In experiments on AlP (F-43m), the static permittivity is 9.8 (300 K). At the PBE level, wurtzite AlP shows a static dielectric constant of 10.5. At the r2SCAN level, SrPdGa3 (#63) (under uniaxial strain of +3% in the [100] direction) shows a V/N of 20.4 A^3/atom. According to PBE, TaIrCoAl (#99) has a V/N of 14.0 A^3/atom. According to PW91, a sheet of VS2 (-2.4% biaxial strain in its plane) (remark: doubtful) has a DOS near EF (about ±0.2 eV) of 0.779 states/eV per atom, a largest local magnetic moment (spin contribution) of 0.019 μB and an energy difference ΔE with respect to the unstrained lattice of 12.66 meV atom⁻¹. According to PBE+U, ordered Ba1.5Sr0.5MnO3 (#9) has a net magnetization of 0.00 Bohr magnetons per atom. As measured, Ta2O5 (Pmmm) has a volume of 12.73 Å³/atom (diffraction). According to MACE-MPA-0 (machine-learned potential), Ta2O5 (#139) has a V/N of 19.0 A^3/atom. According to SevenNet-0 (machine-learned potential), ZnHgSeTe (Pmm2) (-0.5% biaxial strain in the (100) plane) has an energy difference ΔE with respect to the unstrained lattice of 0.301 meV atom⁻¹ and a mean in-plane stress (negative in compression) of -0.317 GPa. At the PBE+D3 level, ordered InTe0.5Se0.5 (#8) (Cm-type order, 48% pairs of dissimilar atoms) (remark: doubtful: it includes the strain energy of another functional's geometry) shows a formation energy of -0.44 eV per atom.